Na2Zn3(SeO3)4 (C2/c), on the r2SCAN structure | DD-RSH-CAM with spin-orbit coupling | theoretical minimum direct energy gap 7.18 eV
tetragonal SrWO4, on the r2SCAN structure | HISS | theoretical minimum direct energy gap 6.86 eV
beta-PbO2 | PBE0 | theoretical minimum direct energy gap 0.99 eV
NbI5 (P-1), on the r2SCAN+rVV10 structure | an optimally tuned hybrid with spin-orbit coupling | theoretical minimum direct energy gap 1.40 eV
EuBiW2O9 (Pnma) | r2SCAN0 | theoretical minimum direct energy gap 4.19 eV
wolframite-type MgWO4 (P2/c), on the r2SCAN structure | G₀W₀@r2SCAN | theoretical minimum direct energy gap 5.52 eV [expt.: band gap = 4.06 eV (wolframite, monoclinic)]
GaSb | r2SCAN0 | theoretical minimum direct energy gap 1.68 eV [expt.: band gap = 0.67 eV (direct)]
LaPdBi (F-43m) | r2SCAN0 | theoretical minimum direct energy gap 1.69 eV
P2Se5 (P21/c) | BEEF-vdW | theoretical minimum direct energy gap 1.40 eV
KGaSnSe4 (I222), on the r2SCAN+rVV10 structure | PBEsol-1/2 | theoretical minimum direct energy gap 2.34 eV [expt.: KGaSnSe4 (γ, cubic, Pa-3): band gap = 2.1 eV]
Sr2SnS3F2 (Pnma), on the r2SCAN structure | PBE0 | theoretical minimum direct energy gap 3.92 eV
K2Sn2S5 (C2/c), on the r2SCAN+rVV10 structure | LC-ωPBE | theoretical minimum direct energy gap 7.26 eV